Simulation summary

FeCo2 [I4/mmm]; DFT-PBE; calculated VBM–CBM gap: 0.00 eV
intermetallic K2CdZnBi2(11-20) surface [P-6m2], 9.6 Å film; DFT-HSE06; calculated VBM–CBM gap: 1.15 eV
intermetallic TiNiAl4 [Amm2]; DFT (LDA); calculated VBM–CBM gap: 0.00 eV
In2AlAs2Sb [Imm2]; PBE+D3(BJ); calculated VBM–CBM gap: 0.19 eV
Th2S3-type dititanium trioxide; LAK; calculated VBM–CBM gap: 0.34 eV [experimental value: Ti2O3 (corundum, R-3c): band gap = 0.1 eV (earlier experiment)]
intermetallic CoFe(100) surface [Cmmm], 4.2 Å film; WC; calculated VBM–CBM gap: 0.00 eV [experimental value: bulk CoFe (phase not stated): band gap = 0 eV (metallic, no gap)]
intermetallic Ni2MnFe(110) surface [P4/mmm], 5.6 Å film; DFT (LDA); calculated VBM–CBM gap: 0.00 eV
spinel zinc aluminum sulfide; DFT-HSE06; calculated VBM–CBM gap: 3.43 eV [experimental value: band gap = 3.5 eV (single crystal, 300 K, optical absorption edge)]
calcium metal (Ca), film, in (110) orientation,, about 10 Å thick, with Ba for the outermost Ca; DFT-PBE; calculated VBM–CBM gap: 0.00 eV
GaAl3N4 [P3m1], (11-20) surface, 7.8 Å film; HSE06@PBE; calculated VBM–CBM gap: 3.69 eV [experimental value: Al0.75Ga0.25N (alloy, wurtzite, P63mc): band gap = 5.25 eV (film, 300 K, deep-UV photoluminescence)]
FeSe [P4/nmm], sheet, 4 layers; DFT (LDA) (remark: doubtful); calculated VBM–CBM gap: 0.00 eV
rock-salt KCl [Fm-3m]; DFT-HSE06; calculated VBM–CBM gap: 6.41 eV [experimental value: band gap = 8.7 eV (single crystal, direct)]
In2GaAs3 (indium gallium arsenide) [P3m1], (11-20) surface, 6.3 Å film; HSEsol; calculated VBM–CBM gap: 0.87 eV
4H-carborundum(10-10) surface, 5.4 Å film, hydrogen-capped; PBE0@PBE; calculated VBM–CBM gap: 4.88 eV [experimental value: bulk SiC (4H, P63mc): band gap = 3.3 eV]
CaSi, (001) film, about 10 Å thick, with Ba for the outermost Ca; r2SCAN+D4; calculated VBM–CBM gap: 0.00 eV
ordered GeS0.5Se0.5 [Pmc21], nanosheet, 3 layers; DFT-PBE; calculated VBM–CBM gap: 0.97 eV [experimental value: bulk GeS0.5Se0.5 (alloy, Pnma): band gap = 1.28 eV (optical absorption)]
GeSiN2O [P21]; HSE06@PBE; calculated VBM–CBM gap: 5.21 eV
lithium hexafluoroplatinate(IV) (Li2PtF6) [P42/mnm], (001) surface, 9.2 Å film; DFT (LDA); calculated VBM–CBM gap: 2.39 eV
intermetallic Pt2Al3(10-10) surface [P-3m1], 14.6 Å film; r2SCAN+D3(BJ)-ATM; calculated VBM–CBM gap: 0.00 eV
RbGaF4 [I-4m2], (100) surface, 3.7 Å film; HSE06@PBE; calculated VBM–CBM gap: 6.79 eV
In6TeSSe4 [Cm]; PBE+D3(BJ); calculated VBM–CBM gap: 0.39 eV
Al5PAs3Sb [Imm2], (010) surface, 4.1 Å film; DFT-HSE06; calculated VBM–CBM gap: 2.07 eV
MnFeGe2 (manganese iron germanide) [P21], (100) surface, 13.9 Å film; DFT-PBEsol; calculated VBM–CBM gap: 0.00 eV
tantalum diarsenide (TaAs2) [C2/m]; DFT-HSE06 (remark: doubtful: so small a gap may close between the k-points); calculated VBM–CBM gap: 0.09 eV
LiScS2 (lithium scandium sulfide) [P-6m2], (11-20) surface, 8.7 Å film; DFT-r2SCAN; calculated VBM–CBM gap: 1.96 eV
Pb2MoWO8 (lead molybdenum tungsten oxide) [I-4]; HSE06@PBE; calculated VBM–CBM gap: 4.01 eV
B2CSe [R3m], nanosheet, 1 layer; rev-vdW-DF2; calculated VBM–CBM gap: 0.64 eV
Th3B2C3(110) surface [P2/m], 7.8 Å film; DFT-r2SCAN; calculated VBM–CBM gap: 0.00 eV
InGa3Sb2As2 [Amm2]; DFT-r2SCAN; calculated VBM–CBM gap: 0.00 eV
LaMn2Si2 (lanthanum manganese silicide) [I4/mmm], (101) surface, 7.5 Å film; DFT-PBE; calculated VBM–CBM gap: 0.00 eV
Ga2BSbAs2(11-20) surface [P3m1], 9.7 Å film; DFT (LDA); calculated VBM–CBM gap: 0.58 eV
wurtzite aluminium nitride [P63mc]; DFT-PBEsol; calculated VBM–CBM gap: 3.99 eV [experimental value: band gap = 6.2 eV (wurtzite, 300 K, direct)]